HSE06@PBE gives Cs2Pb2Br3Cl3 (space group R-3m) (+2% isotropic strain within the (0001) plane) a theoretical lowest direct bandgap of 2.194 eV. As measured, unstrained CsPbBr1.5Cl1.5 (alloy, Pnma) has a band gap of 2.6 eV (diffuse reflectance).

DFT (LDA) predicts that LaScHf2O7 (space group C2) has a theoretical lowest direct bandgap of 4.239 eV.

DFT-HSE06 predicts that a sheet of SrSnF2I2 has a theoretical lowest direct bandgap of 3.688 eV.

PBE+D3 gives AgBiO2 (space group Pmc21) (-2% biaxial strain in the (001) plane) a theoretical lowest direct bandgap of 0.869 eV.

HSE06@PBE predicts that rutile GeO2 (space group P42/mnm) (+1.6% biaxial strain in the (001) plane, other dimensions held) has a theoretical lowest direct bandgap of 3.532 eV. In experiments on unstrained GeO2 (rutile, P42/mnm), the band gap is 4.6 eV (single crystal, spectroscopic ellipsometry).

rSCAN predicts that Na4AsF (space group R-3m) has a theoretical lowest direct bandgap of 0.497 eV.

mBJ predicts that InGaCdO4 (space group R3m) has a theoretical lowest direct bandgap of 2.406 eV.

DFT-PBE gives InGaO3 (space group R3c) a theoretical lowest direct bandgap of 1.518 eV. When InGaO3 (β-Ga2O3 type, C2/m) is measured, the band gap is 3.3 eV (approximate).

HSE06@PBE predicts that ZnSnO3 (space group R32) (-2% biaxial strain in the (0001) plane) has a theoretical lowest direct bandgap of 3.146 eV. As measured, unstrained ZnSnO3 (R-3) has an optical gap of 3.7 eV (at an unstated temperature, by optical absorption).

HSE06@PBE gives HfZrSi2O8 (space group I-4m2) a theoretical lowest direct bandgap of 7.213 eV.

DFT-r2SCAN predicts that SnGeSiS6 (space group Cc) (-1% isotropic strain within the (001) plane) has a theoretical lowest direct bandgap of 2.302 eV.

PBE0@PBE gives hexagonal GaTe (space group P63/mmc) a theoretical lowest direct bandgap of 1.766 eV. Measurements on GaTe (P63/mmc) find a smallest direct gap of 1.45 eV (film, optical transmission).

DFT-PBEsol gives NaAg2PS4 (space group I-42m) a theoretical lowest direct bandgap of 2.062 eV.

GW (G0W0 from PBE) predicts that LiOH (space group P4/nmm) (-0.8% uniaxial strain along [110]) has a theoretical lowest direct bandgap of 7.468 eV.

HSE06@PBE gives Y2O3 (space group R-3c) (-0.75% isotropic strain within the (0001) plane) a theoretical lowest direct bandgap of 6.365 eV. Measurements on unstrained Y2O3 (Ia-3) find a band gap of 5.6 eV (approximate value).

DFT (LDA) predicts that tetragonal BaTiO3 (space group P4mm) has a theoretical lowest direct bandgap of 2.290 eV. When it is measured, the smallest direct gap is 3.13 eV (tetragonal, single crystal, 298 K, from k^2 extrapolation, optical absorption edge).